Calculated properties

In experiments on FeAlO3 (Pna21), the volume is 9.85 Å³/atom (298 K, diffraction). At the r2SCAN+U level, FeAlO3 (space group R-3) shows a volume of 9.4 Å³ per atom.

According to DFT-r2SCAN, AlFeMn7Ta3 (space group P3m1, #156) has a volume of 14.0 Å³ per atom.

As measured, NbCuO3 (C2/m) has a volume of 13.54 Å³/atom (diffraction). At the DFT-r2SCAN level, NbCuO3 (space group C2/m, #12) shows a volume of 13.8 Å³ per atom.

At the r2SCAN+rVV10 level, Cd4HgS5 (space group I-4, #82) shows a volume of 25.1 Å³ per atom.

In the lab, Bi2Se3O10 (C2/c) shows a volume of 14.59 Å³/atom (173 K, diffraction). According to r2SCAN+rVV10, Bi2Se3O10 (space group C2/c, #15) has a volume of 14.5 Å³ per atom.

At the DFT-r2SCAN level, SnZrO4 (space group P2/c, #13) shows a volume of 12.2 Å³ per atom.

According to DFT-r2SCAN, Mn8Si2B3 (space group Pmmn) has a volume of 10.8 Å³ per atom.

According to r2SCAN+U, BaMnF6 (space group R-3m) has a volume of 13.8 Å³ per atom.

According to DFT-r2SCAN, Al8CoHf2 (space group P4/mmm, #123) has a volume of 16.1 Å³ per atom.

According to DFT-r2SCAN, PtRh7 (space group Fm-3m, #225) has a volume of 13.9 Å³ per atom.

According to DFT-r2SCAN, CuSbTe (space group Pbcn) has a volume of 28.4 Å³ per atom.

At the DFT-r2SCAN level, Na2PdH4 (space group I4/mmm) shows a volume of 12.9 Å³ per atom.

At the DFT-r2SCAN level, Rh2Y3Si3 (space group Cmcm, #63) shows a volume of 19.1 Å³ per atom.

In experiments on GaZn2CuS4 (I-42m), the volume is 19.03 Å³/atom (299 K, diffraction). At the DFT-r2SCAN level, stannite-type GaZn2CuS4 shows a volume of 19.1 Å³ per atom.

At the DFT-r2SCAN level, anti-Ruddlesden–Popper Ba4As2O shows a volume of 33.0 Å³ per atom.

According to r2SCAN+U, RbFeIO6 (space group P312) has a volume of 16.1 Å³ per atom.

At the r2SCAN+rVV10 level, Na2S4O6·2H2O (space group C2, #5) shows a volume of 12.8 Å³ per atom.

In the lab, Ni7La2 (P63/mmc) shows a volume of 15.12 Å³/atom (diffraction). At the DFT-r2SCAN level, rhombohedral Ni7La2 shows a volume of 14.7 Å³ per atom.

According to DFT-HSE06, GdCsS4 (space group P4/nbm, #125) has a volume of 26.1 Å³ per atom.

At the DFT-r2SCAN level, CoTi4S8 (space group C2/m) shows a volume of 17.7 Å³ per atom.

At the r2SCAN+rVV10 level, Sc5SbSe4 (space group Immm, #71) shows a volume of 21.2 Å³ per atom.

Experimentally, CsErZnTe3 (Cmcm) has a volume of 35.01 Å³/atom (153 K, diffraction). At the HSE06+D3 level, CsErZnTe3 (space group Cmcm) shows a volume of 33.3 Å³ per atom.

In experiments on Fe2B (I4/mcm), the volume is 9.24 Å³/atom (diffraction). At the DFT-r2SCAN level, CuAl2-type diiron boride shows a volume of 9.1 Å³ per atom.

At the DFT-PBEsol level, NiSr6 (space group Pnma, #62) shows a volume of 45.0 Å³ per atom.

According to DFT-r2SCAN, RbCaPS4 (space group P21/m) has a volume of 26.2 Å³ per atom.

According to r2SCAN+rVV10, Ge3Te2Se (space group P-3m1, #164) has a volume of 24.6 Å³ per atom.

According to DFT-r2SCAN, SnIrO4 (space group Cmmm) has a volume of 11.5 Å³ per atom.

According to r2SCAN+U, orthorhombic chromium molybdate (space group Pbcn, #60) has a volume of 16.1 Å³ per atom.

At the DFT-r2SCAN level, Bi2MnTi4 (space group I4/mcm, #140) shows a volume of 20.0 Å³ per atom.

Experimentally, SrSiO3 (C2/c) has a volume of 14.92 Å³/atom (293 K, diffraction). According to DFT-HSE06, α-SrSiO3 (space group C2/c) has a volume of 15.0 Å³ per atom.

In experiments on Te2O5 (P21), the volume is 13.85 Å³/atom (diffraction). At the DFT-r2SCAN level, ditellurium pentoxide (space group P2_1, #4) shows a volume of 14.2 Å³ per atom.

According to DFT-r2SCAN, Au5Ca6 (space group Immm, #71) has a volume of 25.5 Å³ per atom.